Calculated properties

DFT-HSE06 gives a (010)-oriented surface of Al$_{2}$In$_{3}$P$_{5}$ (Cm) (8.1 Å thin film) a calculated bandgap energy of 2.12 eV. When Al2In3P5 (alloy, P63mc) is measured, the band gap is 2.23 eV (nanostructure, 300 K, photoluminescence).

DFT-HSE06 gives a (10-11)-oriented surface of CdO (P6$_{3}$/mmc) (8.2 Å thin film) a calculated bandgap energy of 1.53 eV. Measurements on bulk CdO (Fm-3m) find an optical gap of 2.5 eV (direct).